Computed values

NiAs-type SnIr, under an applied pressure of 3 GPa by r2SCAN+SOC -> volume 19.1 Å³ per atom [measured: SnIr (P63/mmc) at ambient pressure: volume 19.05 Å³/atom (diffraction)]
orthorhombic copper germanate, (001) biaxial strain, ε = -1% by HSE06+D3(BJ) (remark: not the ground state) -> volume 11.6 Å³ per atom [measured: unstrained CuGeO3 (Pmma): volume 11.95 Å³/atom (diffraction)]
Ir5Ta3 in Amm2, under an applied pressure of 3 GPa by DFT (r2SCAN) -> density of states within about 0.2 eV of the Fermi level 0.503 states/eV per atom
Al3InSb4 in I-42m by DFT (LDA) -> volume 29.8 Å³ per atom
rock-salt InSe in Fm-3m, +3% uniaxial strain along [001], other dimensions held by DFT-PBEsol -> density of states within about 0.2 eV of the Fermi level 0.460 states/eV per atom, mean Fermi velocity 8.873 10⁵ m/s, energy relative to the unstrained cell 4.854 meV/atom, uniaxial stress, positive in tension 1.843 GPa
AlNi2 in Cmc21, under an applied pressure of 5 GPa by MACE-MPA-0 (machine-learned potential) -> lowest optical phonon at the zone centre (negative if imaginary) 84.91 cm⁻¹
Zn3HgMgTe5 in R3m by DFT-PBEsol -> energy of formation -0.41 eV per atom
Fe3N2 in I4/mmm by DFT-PBEsol (remark: not the ground state) -> volume 8.8 Å³ per atom
Cs4Na2AsP in P-6m2 by hybrid DFT (HSE06) (remark: doubtful: it relaxed to a cell whose proportions differ from the given one's by over 8%; without LO-TO splitting) -> top optical phonon 168 cm⁻¹
chalcopyrite AgInS2 in I-42d by r2SCAN+rVV10 -> volume 24.2 Å³ per atom [measured: volume 24.16 Å³/atom (diffraction)]
SnZnCdSe4 in I-4, +2% biaxial strain in (001), no Poisson relaxation by DFT (r2SCAN) -> theoretical band gap 1.28 eV
NbAsP in C2/m, +1.2% shear, axes [001] and [010] by N12 -> energy relative to the unstrained cell 0.852 meV/atom, shear stress 1.443 GPa